| crystal | space group | system | theory | remark | static relative permittivity | observed |
|---|---|---|---|---|---|---|
| MgV2S6 | C2/m | ε_biax = -3% in the (001) plane | r²SCAN | doubtful | 16.6 | - |
| NaLi2BiBr6 | R-3 | ε_biax = +1.5% in the (0001) plane | PBEsol | - | 11.0 | - |
| BeCd3S4 | P-43m | ε_biax = +1% in the (001) plane | r²SCAN+D3(BJ)-ATM | - | 8.9 | - |
| cubic zinc monosulfide | - | shear strain of +2.25% between the [110] and [001] directions | r²SCAN | - | 8.5 | unstrained ZnS (F-43m): static permittivity = 8.32 (experimental value quoted from earlier work) |